Simulation summary

La4PdNiO8 in C2/m, at 4.5 GPa / DFT (PBEsol) (remark: not the ground state) / calculated electronic band gap 0.00 eV
Sc3Al2N5 in C2/m / DFT-LDA / calculated electronic band gap 0.36 eV
CdZnSe2 in P3m1 / PBE0 / calculated electronic band gap 2.19 eV [experimental value: CdZnSe2 (alloy, F-43m): band gap 2.1 eV (experimental value quoted from Adachi's 2009 compilation)]
cubic perovskite BaTiO3, +1.5% biaxial (001) strain at constant perpendicular cell length / DFT (r2SCAN) / calculated electronic band gap 2.04 eV [experimental value: unstrained BaTiO3 (Pm-3m): band gap 3.41 eV (thermal gap from high-temperature equilibrium conductivity (above 600 C), conductivity minimum vs PO2)]